[MEAM (force field)] monoclinic Co3 Fe2 Mn2 (Cm): lowest optical phonon at the zone centre (negative if imaginary) = 62.15 cm⁻¹
[LDA (VWN)] orthorhombic Cu2 Ni1 (Cmmm): density of states within about 0.2 eV of the Fermi level = 0.675 states/eV per atom
[SevenNet-l3i5 (machine-learned potential)] PbSnO3 (R-3): volume = 17.3 Å³/atom; vs measured: PbSnO3 (Fd-3m): volume = 15.39 Å³/atom (diffraction)
[DFT (PBEsol)] rhombohedral barium hexafluoroiridate(IV) (R3̄m), uniaxial strain ε = -3% along [112̄0]: computed band gap = 0.00 eV
[r2SCAN meta-GGA] monoclinic C2 Ta1 Ti5 (Pm): density of states within about 0.2 eV of the Fermi level = 0.706 states/eV per atom
[r2SCAN meta-GGA] trigonal Br1 O6 Sr1 Tl1 (P312): elastic constant C44 = 34.40 GPa, Poisson's ratio (Hill average) = 0.323, longitudinal speed of sound in a polycrystal = 4.730 km/s, transverse speed of sound in a polycrystal = 2.420 km/s, elastic Debye temperature = 329.9 K
[r2SCAN meta-GGA] monoclinic Ba2 Bi2 O5 (P2₁/c), external pressure of 3 GPa: longest distance from O to its first shell of neighbours = 2.257 Å, change in volume = -5.464 %
[AM05] cubic disodium acetylide (Fm3̄m): density of states within about 0.2 eV of the Fermi level = 1.097 states/eV per atom, mean Fermi velocity = 3.473 10⁵ m/s
[HSE06 hybrid DFT] tetragonal magnesium metaborate (I4/m): mean electron effective mass = 0.63 m_e
[HSE06@PBE] CsPbCO3H (P-6m2): computed band gap = 1.81 eV
[PET-MAD-S 1.6 (machine-learned potential)] Ni2Si (Pnma), -2.25% biaxial strain in the (100) plane, other dimensions held: energy relative to the unstrained cell = 16.19 meV/atom, mean in-plane stress, positive in tension = -11.66 GPa
[r2SCAN meta-GGA] rhombohedral Au3 Pt2 (R3̄m): lattice constant a = 2.843 Å, lattice constant c = 35.48 Å, density = 19.68 g/cm³, mean distance to the nearest neighbour = 2.843 Å, shortest distance from Au to its first shell of neighbours = 2.843 Å, longest distance from Au to its first shell of neighbours = 2.927 Å
[HSE06 hybrid DFT] Ta2Re7 (P-3m1): density of states within about 0.2 eV of the Fermi level = 0.553 states/eV per atom
[HSE06 hybrid DFT] rhombohedral La4 Zn3 (R3̄): volume = 28.1 Å³/atom
[BEEF-vdW] tetragonal Ag3 Au1 Ba2 Ge4 (P4̄m2): formation energy = -0.31 eV/atom
[r2SCAN meta-GGA] monoclinic Ca3 Ge1 Si1 Sr1 (Cm): volume = 29.2 Å³/atom
[HSE06+D3(BJ)] orthorhombic Mo1 Re1 S8 Ta1 Zr1 (Pmm2): formation energy = -1.16 eV/atom
[rev-vdW-DF2] Ti2Br3ClI2 (Pm): volume = 29.9 Å³/atom
[DFT (PBEsol)] orthorhombic Nb3 Pd1 Ta2 (Cmmm): volume = 17.0 Å³/atom
[r2SCANh] monoclinic BT2 (C2/m): computed smallest direct gap = 3.632 eV
[TM] C15 TiCo₂: computed band gap = 0.00 eV
[HSE06 hybrid DFT] Lu8O8H7F (R3m), at 20 GPa: volume = 10.6 Å³/atom
[LAK] tetragonal Co2 Ni1 Ti1 (P4/mmm) (remark: doubtful: it includes the strain energy of another functional's geometry): formation energy = -0.17 eV/atom
[r2SCAN meta-GGA] tetragonal Ba4 O8 Sn1 W1 (P4/mmm): density = 7.274 g/cm³, mean distance to the nearest neighbour = 2.231 Å, lattice constant a = 4.071 Å, lattice constant c = 13.50 Å